DFT results

crystal	space group	case	functional	remark	V/N [Å³/atom]	measured
monoclinic SeF<sub>4</sub>	P2<sub>1</sub>	at 0.5 GPa	HSE06+D3(BJ)	doubtful: it relaxed to a cell whose proportions differ from the given one's by over 8%	15.8	-
rhombohedral SrZnO<sub>2</sub> (strontium zinc oxide)	R-3m	+2.4% biaxial strain in the (0001) plane	SevenNet-0 (machine-learned potential)	-	20.4	unstrained SrZnO2 (Pnma): volume = 13.90 Å³/atom (diffraction)
chalcopyrite ZnGeAs<sub>2</sub>	I-42d	+3.6% biaxial strain in the (110) plane	r2SCAN+D3(BJ)	-	23.4	unstrained ZnGeAs2 (I-42d): volume = 22.40 Å³/atom (diffraction)
orthorhombic MnCoNi<sub>4</sub> intermetallic	Pmm2	at 20 GPa	PBEsol	-	9.7	-
trigonal Ta<sub>2</sub>TiCo<sub>9</sub> intermetallic	P-3m1	-3% biaxial strain in the (0001) plane	PBEsol	-	10.9	-
rhombohedral Zn<sub>6</sub>HgS<sub>6</sub>Se	R3m	-	PET-OMat-S (machine-learned potential)	-	21.5	-
Rh4Ni	I4/m	-	PBEsol	-	12.9	-
rhombohedral AlBAs<sub>2</sub>	R3m	at 15 GPa	r2SCAN+D3(BJ)	-	15.9	-
orthorhombic MnCo intermetallic	Pmma	at 4 GPa	PBEsol	-	9.9	-
tetragonal Cd<sub>2</sub>Zn<sub>3</sub>S<sub>5</sub> (cadmium zinc sulfide)	I-4m2	-	r2SCAN+rVV10	-	21.5	-
spinel MgV<sub>2</sub>O<sub>4</sub>	-	+0.8% uniaxial strain along [001]	r2SCAN	not the ground state	10.6	unstrained MgV2O4 (Fd-3m): volume = 10.66 Å³/atom (diffraction)
orthorhombic In<sub>4</sub>NPAs<sub>2</sub>	Amm2	-	GFN1-xTB (tight binding)	-	24.5	-
orthorhombic HgZn<sub>5</sub>Se<sub>6</sub> (mercury zinc selenide)	C222	-	PBEsol	-	23.3	-
rhombohedral PbCd<sub>5</sub>S<sub>6</sub> (lead cadmium sulfide)	R3	-	PBEsol+D3(BJ)	-	25.6	-
hexagonal Ti<sub>4</sub>Al<sub>3</sub> intermetallic	P6/mmm	-	PBEsol	-	15.9	-
orthorhombic SiTeS	Ima2	-	LDA	-	27.7	-
RuO4	C2/c	at 3 GPa	MACE-MPA-0+D3(BJ) (machine-learned potential)	-	14.1	-
rhombohedral Mg<sub>2</sub>Co<sub>3</sub>Ga intermetallic	R-3m	+2% biaxial strain in the (0001) plane	SevenNet-l3i5 (machine-learned potential)	-	14.3	-
orthorhombic Rb<sub>2</sub>PbBrI<sub>3</sub>	Immm	-	r2SCAN+SOC	-	49.2	-
orthorhombic In<sub>2</sub>GaAsP<sub>2</sub>	Imm2	-	LDA	-	23.8	-
SrTe2O6	R3	-	HSE06+D3	-	15.1	-
rhombohedral SrPd intermetallic	R-3m	-	r2SCAN+SOC	-	34.1	-
orthorhombic Y<sub>2</sub>Mn<sub>4</sub>SnSi<sub>3</sub> (yttrium manganese tin silicide)	Amm2	-	optB88-vdW	-	16.8	-
tetragonal LiCa<sub>2</sub>PO	P4/mmm	-	LDA	-	16.3	-